DFT results

RPBE predicts that WAl(001) (P4/nmm, tetragonal) has an E_ads of CO (RPBE) of -0.982 eV.

r2SCAN gives Mo2Ir2PtB5 (Imm2, orthorhombic) a shear elastic modulus of 156 GPa and an E of 398 GPa.

r²SCAN+U gives a neutral vacant O site (VO) in nickel tungsten oxide (P2/c, monoclinic) a net moment change per monovacancy (ΔM_vac) of 0.00 μ_B.

r2SCAN gives InTa3O9 (P21/m) a calculated density of 8.49 g/cm³, a signed distance to the hull of all other phases (positive above) of 55 meV atom⁻¹ and an atomization energy per atom of 6.81 eV per atom.

r²SCAN+rVV10 predicts that Ni7B3 (P63mc, hexagonal) has a magnetic moment of 0.0 μB/atom.

r²SCAN+rVV10 gives kesterite Ag2ZnSnTe4(110) a specific surface energy of 0.5 J/m².

HSEsol gives Sr7Cu8MgO16 (C2/m) a calculated VBM–CBM gap of 2.0 eV.

r2SCAN gives Hf3Tc2Au (P4/mmm, tetragonal) a bulk modulus of 178 GPa.

r²SCAN+U+rVV10 predicts that Cu2CoO4 (Fd-3m) has a shear elastic modulus of 64 GPa and an E of 173 GPa.

r²SCAN+rVV10 gives Rb3Br2Cl (P4/mmm) a magnetic moment of 0.0 μB/atom.

HSE06 gives Ba3SiO5 (I4/mcm) a cell volume per atom of 17 Å³/atom. Experiment gives Ba3SiO5 (I4/mcm) a volume of 16.62 Å³/atom (diffraction).

r²SCAN+rVV10 gives CeAl2Ge2(0001) (P-3m1, trigonal) a specific surface energy of 1.0 J/m².

r2SCAN gives Ca3Pd2Sn2 (Pbcm, orthorhombic) a magnetic moment of 0.0 μB/atom.

r²SCAN+rVV10 gives CdSn2As2 (R-3m, rhombohedral) a bulk modulus of 59 GPa.

r2SCAN predicts that LaIr2In7 (I4/mmm) has a calculated density of 9.37 g/cm³, a signed distance to the hull of all other phases (positive above) of 29 meV atom⁻¹, an atomization energy per atom of 3.92 eV per atom and a density of states at the Fermi level of 0.52 per eV per atom.

r2SCAN predicts that Ta5Rh (C2/m, monoclinic) has a cell volume per atom of 17 Å³/atom.